{"compound": "zinc-blende HgSe", "space_group": "F-43m", "method": "DFT (PBEsol)", "Hill-averaged Poisson ratio": 0.374, "isotropic aggregate V_P [km s⁻¹]": 2.968, "aggregate shear-wave velocity V_S [km s⁻¹]": 1.332, "θ_D from elastic constants [K]": 145.6, "measured": "Poisson's ratio 0.361 (isotropic average of measured elastic constants), Debye temperature 151 K (zincblende, from elastic constants, low-temperature limit)"}
{"compound": "rock-salt BaS", "space_group": "Fm-3m", "system": "+0.5% biaxial strain parallel to (001)", "method": "DFT (PBEsol)", "Hill-averaged Poisson ratio": 0.260, "isotropic aggregate V_P [km s⁻¹]": 4.255, "aggregate shear-wave velocity V_S [km s⁻¹]": 2.425, "θ_D from elastic constants [K]": 252.3}
{"compound": "rock-salt KCl", "space_group": "Fm-3m", "method": "DFT (PBE)", "Hill-averaged Poisson ratio": 0.258, "isotropic aggregate V_P [km s⁻¹]": 3.888, "aggregate shear-wave velocity V_S [km s⁻¹]": 2.221, "θ_D from elastic constants [K]": 229.6, "measured": "Poisson's ratio 0.27 (sylvite), longitudinal speed of sound 3.93 km/s (from the elastic moduli and density), transverse speed of sound 2.175 km/s (295 K, Voigt-Reuss-Hill average of measured elastic constants), Debye temperature 235 K (limit as T approaches 0 K)"}
{"compound": "galena (PbS)", "method": "DFT (PBEsol)", "Hill-averaged Poisson ratio": 0.268, "isotropic aggregate V_P [km s⁻¹]": 3.678, "aggregate shear-wave velocity V_S [km s⁻¹]": 2.072, "θ_D from elastic constants [K]": 232.7, "measured": "Poisson's ratio 0.276 (isotropic average of measured elastic constants), longitudinal speed of sound 3.649 km/s (295 K, Voigt-Reuss-Hill average of measured elastic constants), transverse speed of sound 1910 m/s (NaCl type), Debye temperature 227 K (cubic, single crystal)"}
{"compound": "sphalerite-type CdSe", "system": "uniaxial [001] strain of -2.4%", "method": "DFT (PBEsol)", "Hill-averaged Poisson ratio": 0.370, "isotropic aggregate V_P [km s⁻¹]": 3.599, "aggregate shear-wave velocity V_S [km s⁻¹]": 1.637, "θ_D from elastic constants [K]": 180.7, "measured": "unstrained CdSe (P63mc): Poisson's ratio 0.37, longitudinal speed of sound 3.86 km/s (single crystal, 300 K, piezoelectrically active mode), Debye temperature 180 K; unstrained CdSe (hexagonal, class 6mm, P63mc): transverse speed of sound 1540 m/s (piezoelectrically stiffened shear mode v4D)"}
{"compound": "Cr3Sn", "space_group": "Pm-3n", "method": "DFT (PBEsol)", "Hill-averaged Poisson ratio": 0.306, "isotropic aggregate V_P [km s⁻¹]": 6.355, "aggregate shear-wave velocity V_S [km s⁻¹]": 3.361, "θ_D from elastic constants [K]": 472.8}
{"compound": "diamond (C)", "system": "P = 6 GPa", "method": "DFT (PBEsol)", "Hill-averaged Poisson ratio": 0.087, "isotropic aggregate V_P [km s⁻¹]": 18.20, "aggregate shear-wave velocity V_S [km s⁻¹]": 12.24, "θ_D from elastic constants [K]": 2247, "measured": "C (Fd-3m) at ambient pressure: transverse speed of sound 12.35 km/s (295 K, Voigt-Reuss-Hill average of measured elastic constants); C (cubic, Fd-3m) at ambient pressure: longitudinal speed of sound 18.2 km/s; C (diamond, Fd-3m) at ambient pressure: Poisson's ratio 0.07 (indenter), Debye temperature 1860 K (approximate value)"}
{"compound": "cubic InN", "method": "PET-OMAD-S (machine-learned potential)", "Hill-averaged Poisson ratio": 0.325, "isotropic aggregate V_P [km s⁻¹]": 5.385, "aggregate shear-wave velocity V_S [km s⁻¹]": 2.741, "θ_D from elastic constants [K]": 366.4, "measured": "InN (P63mc): Debye temperature 660 K (calorimetric, fit over narrow temperature range, heat capacity Debye fit)"}
{"compound": "vacancy-ordered double perovskite Rb2SnCl6", "method": "DFT (PBEsol)", "Hill-averaged Poisson ratio": 0.272, "isotropic aggregate V_P [km s⁻¹]": 2.628, "aggregate shear-wave velocity V_S [km s⁻¹]": 1.471, "θ_D from elastic constants [K]": 159.5}
{"compound": "cubic HgF2", "method": "PET-OMAD-S (machine-learned potential)", "Hill-averaged Poisson ratio": 0.468, "isotropic aggregate V_P [km s⁻¹]": 3.493, "aggregate shear-wave velocity V_S [km s⁻¹]": 0.864, "θ_D from elastic constants [K]": 121.4}
{"compound": "rock-salt HfC", "space_group": "Fm-3m", "method": "DFT (PBEsol)", "Hill-averaged Poisson ratio": 0.196, "isotropic aggregate V_P [km s⁻¹]": 6.306, "aggregate shear-wave velocity V_S [km s⁻¹]": 3.878, "θ_D from elastic constants [K]": 553.3, "measured": "Poisson's ratio 0.17 (298 K), Debye temperature 552 K (NaCl type, from elastic constants)"}
{"compound": "zinc-blende BeSe", "space_group": "F-43m", "system": "at 12 GPa", "method": "DFT (PBEsol)", "Hill-averaged Poisson ratio": 0.289, "isotropic aggregate V_P [km s⁻¹]": 6.490, "aggregate shear-wave velocity V_S [km s⁻¹]": 3.538, "θ_D from elastic constants [K]": 476.7}
{"compound": "V", "space_group": "Im-3m", "method": "DFT (PBEsol)", "Hill-averaged Poisson ratio": 0.416, "isotropic aggregate V_P [km s⁻¹]": 6.122, "aggregate shear-wave velocity V_S [km s⁻¹]": 2.320, "θ_D from elastic constants [K]": 333.6, "measured": "Poisson's ratio 0.36 (bcc), longitudinal speed of sound 6000 m/s (bcc), transverse speed of sound 2805 m/s (bcc, polycrystal), Debye temperature 390 K (bcc, mean value)"}
{"compound": "3C-GaP", "method": "DFT (PBEsol)", "Hill-averaged Poisson ratio": 0.242, "Vickers hardness predicted by an empirical model [GPa]": 7.957, "isotropic aggregate V_P [km s⁻¹]": 6.104, "aggregate shear-wave velocity V_S [km s⁻¹]": 3.561, "θ_D from elastic constants [K]": 432.4, "measured": "Poisson's ratio 0.31 (single crystal), Knoop hardness 950 kgf/mm² (25 g load, orientation-dependent), longitudinal speed of sound 6.32 km/s (298 K), transverse speed of sound 3.75 km/s, Debye temperature 446 K (300 K)"}
{"compound": "alpha-CsCl", "space_group": "Pm-3m", "method": "r2SCAN meta-GGA", "Hill-averaged Poisson ratio": 0.251, "isotropic aggregate V_P [km s⁻¹]": 2.921, "aggregate shear-wave velocity V_S [km s⁻¹]": 1.684, "θ_D from elastic constants [K]": 169.4, "measured": "Poisson's ratio 0.264 (isotropic value compiled from measured elastic data), longitudinal speed of sound 2.839 km/s (CsCl structure, polycrystal, derived from elastic constants and density, VRH average), transverse speed of sound 1.585 km/s (CsCl structure, polycrystal, derived from elastic constants and density, VRH average), Debye temperature 174 K (CsCl structure, 0 K, calorimetric, low-temperature limit, low-temperature specific heat)"}
{"compound": "cubic ZrC", "method": "DFT (PBEsol)", "Hill-averaged Poisson ratio": 0.210, "isotropic aggregate V_P [km s⁻¹]": 8.308, "aggregate shear-wave velocity V_S [km s⁻¹]": 5.035, "θ_D from elastic constants [K]": 709.3, "measured": "Poisson's ratio 0.196, longitudinal speed of sound 8.24 km/s (298 K), Debye temperature 617 K (NaCl type, 298 K, diffraction, X-ray Debye-Waller factors)"}
{"compound": "diamond cubic Si", "space_group": "Fd-3m", "method": "DFT (PBE)", "Hill-averaged Poisson ratio": 0.216, "Vickers hardness predicted by an empirical model [GPa]": 9.394, "isotropic aggregate V_P [km s⁻¹]": 8.680, "aggregate shear-wave velocity V_S [km s⁻¹]": 5.222, "θ_D from elastic constants [K]": 628.8, "measured": "Poisson's ratio 0.223 (isotropic aggregate from single-crystal elastic data), Vickers hardness 11.7 GPa (175 g load), longitudinal speed of sound 8.97 km/s, transverse speed of sound 5.344 km/s (cubic, 0 K), Debye temperature 625 K (diamond, mean value)"}
{"compound": "Li3Sb", "space_group": "Fm-3m", "system": "P = 1.5 GPa", "method": "DFT (PBEsol)", "Hill-averaged Poisson ratio": 0.188, "isotropic aggregate V_P [km s⁻¹]": 4.735, "aggregate shear-wave velocity V_S [km s⁻¹]": 2.934, "θ_D from elastic constants [K]": 379.3}
{"compound": "W2IrAg", "space_group": "Pmm2", "method": "r2SCAN meta-GGA", "Hill-averaged Poisson ratio": 0.312, "isotropic aggregate V_P [km s⁻¹]": 4.989, "aggregate shear-wave velocity V_S [km s⁻¹]": 2.608, "θ_D from elastic constants [K]": 349.4}
{"compound": "LaIr2", "space_group": "Fd-3m", "method": "DFT (PBEsol)", "Hill-averaged Poisson ratio": 0.334, "isotropic aggregate V_P [km s⁻¹]": 4.342, "aggregate shear-wave velocity V_S [km s⁻¹]": 2.166, "θ_D from elastic constants [K]": 273.2}
{"compound": "TiIn3N4", "space_group": "Pm-3m", "method": "DFT (PBEsol)", "Hill-averaged Poisson ratio": 0.293, "isotropic aggregate V_P [km s⁻¹]": 6.357, "aggregate shear-wave velocity V_S [km s⁻¹]": 3.441, "θ_D from elastic constants [K]": 499.8}
{"compound": "InB3N4", "space_group": "P-43m", "method": "r2SCAN meta-GGA", "Hill-averaged Poisson ratio": 0.276, "Vickers hardness predicted by an empirical model [GPa]": 22.24, "isotropic aggregate V_P [km s⁻¹]": 9.542, "aggregate shear-wave velocity V_S [km s⁻¹]": 5.308, "θ_D from elastic constants [K]": 877.4}
{"compound": "B1 CaS", "system": "uniaxial [001] strain of +1.2%", "method": "DFT (PBEsol)", "Hill-averaged Poisson ratio": 0.218, "isotropic aggregate V_P [km s⁻¹]": 6.564, "aggregate shear-wave velocity V_S [km s⁻¹]": 3.941, "θ_D from elastic constants [K]": 459.6}
{"compound": "rock-salt SrTe", "method": "DFT (PBEsol)", "Hill-averaged Poisson ratio": 0.246, "isotropic aggregate V_P [km s⁻¹]": 3.621, "aggregate shear-wave velocity V_S [km s⁻¹]": 2.100, "θ_D from elastic constants [K]": 209.8}